Simulation summary

At the PBEsol+DMFT level, the (0001) surface of RhCo4 in R-3m (10.1 Å film) shows a max. long-lived d moment (PM state) of 1.115 μB, a maximum instantaneous local moment of a d shell of 1.738 μB and a mass enhancement m*/m of 2.628.

According to DFT-PBEsol, Ag₂As₂K₃Na in Pm, No. 6 has a theoretical largest gap near E_F of 0.890 eV and a theoretical energy gap between occupied and unoccupied states of 0.890 eV.

At the SevenNet-0 (machine-learned potential) level, alpha-tungsten monoboride shows a V/N of 10.6 Å³ per atom. When it is measured, the volume is 10.27 Å³/atom (diffraction).

According to DFT-PBEsol, the (11-20) surface of KYO2 in P63/mmc (8.6 Å film) has a conduction band minimum below the vacuum level of 1.03 eV.